{"compound": "GaAl3InBAs6", "space_group": "Cm", "method": "GAM", "mean atomic volume [Å³ per atom]": 23.3}
{"compound": "tetra-auricupride (AuCu)", "system": "ε_[001] = -0.8%, uniaxial", "method": "DFT (r2SCAN)", "mean atomic volume [Å³ per atom]": 14.5, "expt.": "unstrained AuCu (P4/mmm): volume 14.39 Å³/atom (diffraction)"}
{"compound": "Co4Ga6NiPt", "space_group": "I4/mmm", "method": "hybrid DFT (HSE06)", "mean atomic volume [Å³ per atom]": 12.1}
{"compound": "α-W2C", "space_group": "P-3m1", "method": "DFT (LDA)", "mean atomic volume [Å³ per atom]": 12.2}
{"compound": "Au2Cl6Ra", "space_group": "Immm", "method": "PET-MAD-S 1.6 (machine-learned potential)", "mean atomic volume [Å³ per atom]": 28.1}
{"compound": "Al3BN3P", "space_group": "Amm2", "method": "DFT (r2SCAN)", "mean atomic volume [Å³ per atom]": 11.1}
{"compound": "CaPZn", "space_group": "C2/m", "system": "ε_[010] = +1%, uniaxial", "method": "hybrid DFT (HSE06)", "mean atomic volume [Å³ per atom]": 21.5}
{"compound": "Ag2Au4Y", "space_group": "I4/mmm", "method": "DFT (r2SCAN)", "mean atomic volume [Å³ per atom]": 19.3}
{"compound": "silver thiophosphate", "space_group": "Pmn21", "method": "CHGNet 0.3.0 (machine-learned potential)", "mean atomic volume [Å³ per atom]": 22.3, "expt.": "volume 21.32 Å³/atom (diffraction)"}
{"compound": "FrLuTe2", "space_group": "P63/mmc", "method": "DFT (PBEsol)", "mean atomic volume [Å³ per atom]": 37.3}
{"compound": "Ba2Au2Sn", "space_group": "Immm", "system": "+3% biaxial strain in the (100) plane", "method": "DFT (r2SCAN)", "mean atomic volume [Å³ per atom]": 31.5}
{"compound": "Hf2PtSe7TeZr", "space_group": "Pm", "method": "rVV10", "mean atomic volume [Å³ per atom]": 25.5}
{"compound": "Br2CsIn", "space_group": "R-3m", "system": "+0.75% (0001) biaxial strain", "method": "CHGNet 0.3.0 (machine-learned potential)", "mean atomic volume [Å³ per atom]": 43.7}
{"compound": "Al2IrPt", "space_group": "P4/mmm", "method": "LAK", "mean atomic volume [Å³ per atom]": 14.1}
{"compound": "Cu4NbZn", "space_group": "F-43m", "method": "MS1", "mean atomic volume [Å³ per atom]": 12.8}
{"compound": "GaIn3P2Sb2", "space_group": "R3m", "system": "+1.2% (0001) biaxial strain", "method": "DFT (r2SCAN)", "mean atomic volume [Å³ per atom]": 29.2}
{"compound": "SeTe2", "space_group": "P63mc", "system": "under 3 GPa pressure", "method": "r²SCAN+D3(BJ)", "mean atomic volume [Å³ per atom]": 28.0}
{"compound": "HfInTi2", "space_group": "Pmmm", "method": "DFT (PBEsol)", "mean atomic volume [Å³ per atom]": 18.7}
{"compound": "Sc2HfTaO", "space_group": "P4/mmm", "method": "CHGNet 0.3.0 (machine-learned potential)", "mean atomic volume [Å³ per atom]": 17.9}
{"compound": "L12 AuPd3", "method": "EAM (force field)", "mean atomic volume [Å³ per atom]": 15.3}
{"compound": "HfZrGe2O8", "space_group": "I-4m2", "system": "+1.5% biaxial strain in the (100) plane", "method": "PET-OMat-S (machine-learned potential)", "mean atomic volume [Å³ per atom]": 12.2}
{"compound": "Na2O5S2", "space_group": "P21/m", "method": "DFT (PBEsol)", "mean atomic volume [Å³ per atom]": 14.1, "expt.": "Na2O5S2 (P21/c): volume 14.71 Å³/atom (153 K, diffraction)"}
{"compound": "KSSeTl", "space_group": "Ima2", "system": "ε_[010] = +1.5%, uniaxial", "method": "DFT (r2SCAN)", "mean atomic volume [Å³ per atom]": 28.3}
{"compound": "Mg2N3P", "space_group": "Cmc21", "system": "-2% (100) biaxial strain", "method": "DFT (PBEsol)", "mean atomic volume [Å³ per atom]": 10.5, "expt.": "unstrained Mg2N3P (Cmc21): volume 10.87 Å³/atom (diffraction)"}
{"compound": "BiNbTi2", "space_group": "P4/mmm", "method": "DFT (r2SCAN)", "mean atomic volume [Å³ per atom]": 18.9}
{"compound": "AsMgSe3", "space_group": "R-3", "method": "r²SCAN+D3(BJ)", "mean atomic volume [Å³ per atom]": 24.7}
{"compound": "Ag7Ni", "space_group": "Fm-3m", "method": "SevenNet-l3i5 (machine-learned potential)", "mean atomic volume [Å³ per atom]": 17.2}
{"compound": "MoSi", "space_group": "Pm-3m", "method": "DFT (r2SCAN)", "mean atomic volume [Å³ per atom]": 13.9}
{"compound": "MgS2", "space_group": "Pa-3", "system": "-2% (001) biaxial strain", "method": "DFT (r2SCAN)", "mean atomic volume [Å³ per atom]": 18.4}
{"compound": "In3Sb2Te6Y", "space_group": "Cm", "method": "DFT (LDA)", "mean atomic volume [Å³ per atom]": 31.6}
{"compound": "AsInSeZn", "space_group": "R3m", "system": "-0.5% (0001) biaxial strain", "method": "PBEsol+D3", "mean atomic volume [Å³ per atom]": 25.1}
{"compound": "SSe2TeZn4", "space_group": "Pmm2", "method": "DFT (r2SCAN)", "mean atomic volume [Å³ per atom]": 23.3}